{"compound": "MgInGaO₄", "space_group": "P4₁22", "method": "r2SCANh", "calculated E_g [eV]": 3.78}
{"compound": "AlGeO₃", "space_group": "P3̄1m", "method": "r2SCAN meta-GGA", "crystal density [g cm⁻³]": 4.20, "energy above the lowest-energy combination of other phases [meV per atom]": 18, "cohesive energy (E_coh) [eV/atom]": 5.64}
{"compound": "ordered Ga₀.₅Al₀.₅Sb", "space_group": "P4̄m2", "method": "r2SCAN+rVV10", "crystal density [g cm⁻³]": 4.90, "energy above the lowest-energy combination of other phases [meV per atom]": 4, "cohesive energy (E_coh) [eV/atom]": 3.31}
{"compound": "NaSr₃RuO₆", "space_group": "R3̄c", "method": "r2SCAN meta-GGA", "bulk modulus [GPa]": 104}
{"compound": "Ca₂ZnGe₃", "space_group": "P6₃/mmc", "system": "(101̄4) face", "method": "r2SCAN meta-GGA", "E_vac − E_F [eV]": 3.89}
{"compound": "Sb₄AsTe₇", "space_group": "P3̄m1", "method": "rev-vdW-DF2", "crystal density [g cm⁻³]": 6.39, "energy above the lowest-energy combination of other phases [meV per atom]": 35, "total density of states (TDOS) at E_F [per eV per atom]": 0.48}
{"compound": "Zr₃O", "space_group": "P6₃22", "method": "r2SCAN, from the optical spectrum", "Drude plasma frequency [eV]": 2.44}
{"compound": "Sr₆HfSe₈", "space_group": "Fm3̄m", "method": "Boltzmann equation in r2SCAN", "off-diagonal fraction κ_OD/κ_L at 300 K (BTE, r2SCAN) [%]": 7.66, "anisotropy factor κ_lat(max)/κ_lat(min) at T = 300 K from the BTE with the r2SCAN meta-GGA": 1.00, "smallest eigenvalue of the κ_L tensor at 300 K (r2SCAN-BTE) [W/(m K)]": 3.34, "mean relative phonon linewidth at 300 K (BTE, r2SCAN) [%]": 1.06, "orientation-averaged phonon thermal conductivity at 300 K from r²SCAN Boltzmann transport calculations [W/(m K)]": 3.34, "r²SCAN κ_l,avg at T = 300 K and grain size d = 20 nm [W/(m K)]": 1.61}
{"compound": "SnTaO3", "space_group": "C2", "system": "(001) surface", "method": "r2SCAN meta-GGA", "E_vac − E_F [eV]": 3.66}
{"compound": "K₄OsO₅", "space_group": "C2", "system": "(010) face", "method": "r2SCAN meta-GGA", "remark": "may be polar", "surface energy [J/m2]": 0.44}
{"compound": "Ti3Si", "space_group": "P63/mmc", "method": "r2SCAN meta-GGA", "crystal density [g cm⁻³]": 4.61, "energy above the lowest-energy combination of other phases [meV per atom]": 59, "cohesive energy (E_coh) [eV/atom]": 5.16, "total density of states (TDOS) at E_F [per eV per atom]": 0.82}
{"compound": "CoNbO₄", "space_group": "C2/m", "system": "temperature: 300", "method": "HSE06 hybrid DFT", "HSE06 BTE lattice thermal conductivity κ_L in the best-conducting direction at 300 K [W/(m K)]": 34.89, "average isotopically pure lattice thermal conductivity at 300 K (BTE, HSE06) [W/(m K)]": 28.15, "relative weight of the four-phonon channel in the scattering of phonons that carry heat, from HSE06-based Boltzmann transport at 300 K [%]": 2.4, "phonon mean-free-path at a normalised accumulated thermal conductivity of 0.5 at 300 K (Peierls–Boltzmann equation, HSE06) [nm]": 103.8, "aa component of the lattice thermal conductivity tensor at 300 K (phonon Boltzmann equation, DFT-HSE06) [W/(m K)]": 24.89, "lattice thermal conductivity along the b axis at 300 K from the Boltzmann transport equation with HSE06 [W/(m K)]": 34.89}
{"compound": "calcite-type scandium borate", "method": "HSE06 hybrid DFT", "aa component of the lattice thermal conductivity tensor at 300 K (phonon Boltzmann equation, DFT-HSE06) [W/(m K)]": 18.79, "lattice thermal conductivity along the b axis at 300 K from the Boltzmann transport equation with HSE06 [W/(m K)]": 18.79, "HSE06 lattice thermal conductivity κ_lat in the c direction at 300 K from the phonon Boltzmann equation [W/(m K)]": 17.70, "phonon mean-free-path at a normalised accumulated thermal conductivity of 0.5 at 300 K (Peierls–Boltzmann equation, HSE06) [nm]": 31.8, "average isotopically pure lattice thermal conductivity at 300 K (BTE, HSE06) [W/(m K)]": 18.63, "relative weight of the four-phonon channel in the scattering of phonons that carry heat, from HSE06-based Boltzmann transport at 300 K [%]": 5.0, "experimental value": "thermal conductivity 23 W/(m K) (along c, 300 K, absolute steady-state longitudinal heat flow)"}
{"compound": "Na2Ti3O7", "space_group": "P21/m", "system": "gap: own, wavelength: 546, thickness: 500", "method": "r2SCAN with independent particles and r2SCANh's gap, at long wavelengths", "static refractive index in the independent-particle approximation": 2.04, "Δn(ω→0) in the IPA": 0.075}
{"compound": "In₃Se₄", "space_group": "R3̄m", "method": "optB86b-vdW", "ΔH_f [eV/atom]": -0.51}
{"compound": "CaAuO₂", "space_group": "C2/m", "method": "an optimally tuned hybrid (PBE-based)", "tuned short-range exact-exchange admixture [%]": 32.0, "spread of the Wannier function used for tuning [Å²]": 2.13}